1. Sc$_2$Te$_3$ in Immm: hybrid DFT (HSE06) theoretical smallest direct gap 1.310 eV
2. NbNiCuAl in F-43m, (110)-oriented surface, 4.2 Å thick film: hybrid DFT (HSE06) density of states within about 0.2 eV of the Fermi level 0.636 states/eV per atom
3. NiAg8 in I4/mmm, (110) surface, 6.0 Å film: hybrid DFT (HSE06) density of states within about 0.2 eV of the Fermi level 0.303 states/eV per atom
4. BaSr$_2$Cu in R3m, neutral Cu vacancy ($\mathrm{V_{Cu}}$), 28-site supercell, all Δμ = 0 relative to the elemental phases: PET-MAD-S 1.6 (machine-learned potential) formation energy -0.24 eV
5. Ti$_4$Cu$_2$O in Fd-3m, substitutional In impurity at the Cu site ($\mathrm{In_{Cu}}$), substitution level 1/8: r2SCAN+D3(BJ) substitution energy 0.83 eV
6. CaCuAs in P31m, neutral Cu antisite on the As site ($\mathrm{Cu_{As}}$) (next to 3 Ca and 6 Cu), 27-site supercell, all Δμ = 0 relative to the elemental phases: hybrid DFT (HSE06) (remark: doubtful: it includes the strain energy of another functional's geometry) formation energy 2.73 eV
7. Pt$_5$Ni$_4$ in C2/m, (001)-oriented surface, 7.6 Å thick film: hybrid DFT (HSE06) magnetic moment 0.73 μB/atom
8. Ca3NiAl3Si2 in P-62m, (10-10) surface, 5.9 Å film: PBEsol+DMFT theoretical band gap 0.00 eV
9. Zr$_2$ZnO in Cmcm: DFT (r2SCAN) lattice constant a 3.240 Å, lattice constant b 17.51 Å, lattice constant c 4.346 Å, density 7.109 g/cm³, mean distance to the nearest neighbour 2.322 Å, mean distance from O to its 6 nearest neighbours 2.293 Å
10. ordered Ba$_{0.75}$Ca$_{0.25}$ in P4/mmm, (110)-oriented surface, 6.8 Å thick film: r2SCAN+SOC work function 2.34 eV
11. LaBS3 in P21/m, (100) surface, 20.1 Å film: DFT (LDA) theoretical band gap 1.50 eV [experiment: bulk LaBS3 (Pna21): band gap 3.18 eV]
12. Rh$_2$Co$_5$RuNi$_4$ in Cm: r2SCAN+rVV10 (remark: doubtful: it includes the strain energy of another functional's geometry) energy of mixing from RhCo3Ni2 and RhRu3Ni2 in the Amm2 structure 10.35 meV/atom
13. MgLu$_2$TiO$_6$ in R-3, (11-20)-oriented surface, 8.1 Å thick film: HISS theoretical band gap 5.77 eV
14. 2H-WTe2 in P63/mmc, Al substituting for W, 1 in 8: r2SCAN+rVV10 (remark: doubtful: the moment doesn't fit the electron count, so bands are partly filled on this k-mesh) net spin moment of the cell 0.778 μB, largest spin moment on one atom 0.163 μB
15. BaY$_2$O$_4$ in Fd-3m: hybrid DFT (HSE06) bulk modulus 113 GPa
16. Ca2Au8Sn in P-1, neutral Au vacancy (next to 4 Au and 2 Sn), 33-atom cell: DFT (r2SCAN) density of states within about 0.4 eV of the Fermi level 0.318 states/eV per atom
17. La$_6$NSe$_3$S$_2$ in C2/m, neutral S self-interstitial ($\mathrm{S_{i}}$), calculated in a cell of 36 atoms: DFT (r2SCAN) density of states within about 0.4 eV of the Fermi level 0.395 states/eV per atom
18. ordered In$_{0.5}$Al$_{0.5}$P$_{0.5}$As$_{0.5}$ in P222$_1$: DFT (r2SCAN) bulk modulus 73 GPa
19. ordered Mg$_{0.2}$Cd$_{0.6}$Zn$_{0.2}$Te in Cm, neutral Zn antisite on the Te site ($\mathrm{Zn_{Te}}$) (next to 3 Cd and 1 Zn), 30-site supercell, all Δμ = 0 relative to the elemental phases: PET-OMat-S+D3(BJ) (machine-learned potential) formation energy 3.09 eV
20. Mo3N2 in R-3m, (10-11) surface, 9.8 Å film: SevenNet-0 (machine-learned potential) surface energy 1.46 J/m2
21. Au3In5Sn, (010) film, about 14 Å thick ({110} on the underlying cubic axes): hybrid DFT (HSE06) work function 4.22 eV
22. TiFeAs in P-62m: PET-OMat-S (machine-learned potential) formation energy -0.65 eV/atom
23. V5W4Ru, (101) film, about 9 Å thick ({510} on the underlying cubic axes), with Nb for the outermost V: DFT (PBEsol) density of states within about 0.2 eV of the Fermi level 0.951 states/eV per atom
24. Mg$_2$PN$_3$ in Cmc2$_1$, substitutional Re impurity at the Mg site ($\mathrm{Re_{Mg}}$), substitution level 1/16: r2SCAN+D3(BJ)-ATM (remark: doubtful: differences from other cells or methods may come from unequal k-meshes, smearings or other settings) largest spin moment on one atom 1.487 μB